Calculated properties

Calculations on BaLu2NiO5 (P4/mbm) with HSE yield a calculated lowest direct bandgap of 4.41 eV.
Calculations on h-BN (P6₃/mmc) with HSE yield a calculated lowest direct bandgap of 6.02 eV. When BN (hexagonal (h-BN), P63/mmc) is measured, the smallest direct gap is 6.45 eV (film, doped, 300 K, photocurrent excitation spectroscopy).
Calculations on tetragonal BaYbSbH (P4/nmm) with HSE yield a calculated lowest direct bandgap of 0.83 eV.
Calculations on Ca3MgV2O9 (P-3c1) with r²SCAN yield a calculated lowest direct bandgap of 2.13 eV.
With HSE, we obtain for wurtzite InP a calculated lowest direct bandgap of 1.42 eV. In the lab, InP (P63mc) shows a band gap of 1.42 eV (nanostructure, 300 K, photoluminescence).
With r2SCAN+rVV10, we obtain for tetragonal CrTiO₅ (P4/n) a calculated lowest direct bandgap of 1.75 eV.
Calculations on Tl3TaTe4 (I-43m) with HSE yield a calculated lowest direct bandgap of 2.00 eV.
Calculations on orthorhombic Cd₄Te₃S (Pmm2) with HSE yield a calculated lowest direct bandgap of 1.35 eV.
With HSE06+D3, we obtain for tetragonal Cu₂CdI₄ (I4̄2m) a calculated lowest direct bandgap of 2.69 eV, a D_calc of 5.71 g/cc and a decomposition energy (negative if stable) of 16 meV atom⁻¹.
With HSE, we obtain for Na4Lu3ScO8 (C2) a calculated lowest direct bandgap of 5.90 eV.
With HSE, we obtain for hexagonal KZnP (P6̄m2) a calculated lowest direct bandgap of 1.67 eV.
Calculations on orthorhombic HfSnS₃ (Pnma) with HSE yield a calculated lowest direct bandgap of 1.67 eV.
With HSE, we obtain for inverse perovskite LiSrF₃ a calculated lowest direct bandgap of 9.55 eV.
Calculations on hexagonal Ba₃AlN₃ (P6₃/m) with HSE yield a calculated lowest direct bandgap of 1.22 eV.
With r2SCAN+rVV10, we obtain for hexagonal CsHf₂N₃ (P6₃/mmc) a calculated lowest direct bandgap of 2.25 eV.
Calculations on monoclinic Na₃InCl₆ (P2₁/c) with HSE yield a calculated lowest direct bandgap of 5.19 eV.
Calculations on triclinic K₄UO₅ (P1̄) with HSE yield a calculated lowest direct bandgap of 4.08 eV.
With HSE, we obtain for rhombohedral AcTh₃N₅ (R3m) a calculated lowest direct bandgap of 2.26 eV.
Calculations on cubic K₂PdH₆ (Fm3̄m) with HSE yield a calculated lowest direct bandgap of 4.50 eV.
With HSE, we obtain for InSI (P21/c) a calculated lowest direct bandgap of 2.90 eV.
With HSE, we obtain for rhombohedral GaRhF₆ (R3̄) a calculated lowest direct bandgap of 3.96 eV and a D_calc of 4.91 g/cc.
Calculations on trigonal PbMgGe₂Cl₁₄ (P3̄1c) with HSE yield a calculated lowest direct bandgap of 2.95 eV.
Calculations on trigonal Ga₂TeSe (P3̄m1) with HSE yield a calculated lowest direct bandgap of 1.23 eV. As measured, GaTe0.5Se0.5 (alloy, monoclinic, C2/m) has a band gap of 1.8 eV (nanostructure, photoluminescence).
With HSE, we obtain for scheelite SrWO₄ (I4₁/a) a calculated lowest direct bandgap of 6.05 eV.
Calculations on TlOCl (R-3m) with HSE yield a calculated lowest direct bandgap of 2.00 eV.
Calculations on rhombohedral RbSnCl₃ (R3c) with HSE yield a calculated lowest direct bandgap of 3.96 eV.
Calculations on rhombohedral TiCl₂ (R3̄m) (spin-unpolarized) with HSE06+D3 yield a calculated lowest direct bandgap of 1.70 eV and a D_calc of 3.65 g/cc. In the lab, TiCl2 (P-3m1) shows a density of 3.13 g/cm³ (298 K, printed as relative density).
Calculations on trigonal Ce₂PON (P3m1) with HSE yield a calculated lowest direct bandgap of 1.42 eV.
With HSE, we obtain for ilmenite-type TlSbO₃ a calculated lowest direct bandgap of 3.51 eV.
With HSE, we obtain for rhombohedral RbBaH₃ (R3̄) a calculated lowest direct bandgap of 3.87 eV.
With r²SCAN, we obtain for tetragonal GaAsO₄ (P4̄2₁m) a calculated lowest direct bandgap of 1.51 eV.
Calculations on orthorhombic Ca(N₃)₂ (Fddd) with HSE yield a calculated lowest direct bandgap of 4.76 eV.